According to MACE-MPA-0 (machine-learned potential), Ru2PtNi in P2/m, monoclinic has a shear modulus (Hill average) of 132.5 GPa, a Young's modulus (Hill average) of 341.2 GPa, a Poisson's ratio (Hill average) of 0.287, a longitudinal speed of sound in a polycrystal of 5.675 km/s, a transverse speed of sound in a polycrystal of 3.099 km/s and an elastic Debye temperature of 429.9 K.
At the DFT-LDA level, CuAl3 in C2/m, monoclinic shows a bulk modulus of 104 GPa.
In experiments on CeO2 (Fm-3m), the smallest direct gap is 3.27 eV (cubic fluorite, powder, UV-vis absorption). According to r2SCAN0, ceria (CeO2) in Fm-3m has a computed smallest direct gap of 4.768 eV.
Experimentally, SnS (Pnma) has a band gap of 1.1 eV (herzenbergite, indirect). At the HSE06@PBE level, SnS in Pnma (remark: doubtful: the k-points may have missed a band edge, or a crossing of bands) shows a computed band gap of 0.97 eV.